DFT results

| crystal | symmetry | system | experiment | theory | remark | result |
|---|---|---|---|---|---|---|
| orthorhombic ScVO₄ (scandium vanadate) | Cmcm | - | ScVO4 (I41/amd): optical gap = 3.49 eV (77 K, lowest band of the luminescence excitation spectrum) | HISS+SOC | - | computed smallest direct gap 5.391 eV |
| Sc3Ga | Pm-3m | - | - | TPSS | - | density of states within about 0.2 eV of the Fermi level 1.603 states/eV per atom; mean Fermi velocity 1.932 10⁵ m/s |
| hexagonal Y₂ZrAl₆ | P6/mmm | - | - | PET-OMat-S (machine-learned potential) | - | bulk modulus 82 GPa |
| monoclinic IrSnTe | P2₁/c | (001)-plane biaxial strain: -3% | - | PBEsol | without LO-TO splitting | highest zone-center phonon frequency 241 cm-1 |